Calculated properties

r2SCAN+U run on yavapaiite (potassium iron(III) sulfate) finished: average volume per atom = 13.8 A^3/atom; vs experiment: volume 13.74 Å³/atom (diffraction)
r2SCAN run on antifluorite lithium telluride finished: average volume per atom = 23.0 A^3/atom; vs experiment: volume 22.93 Å³/atom (diffraction)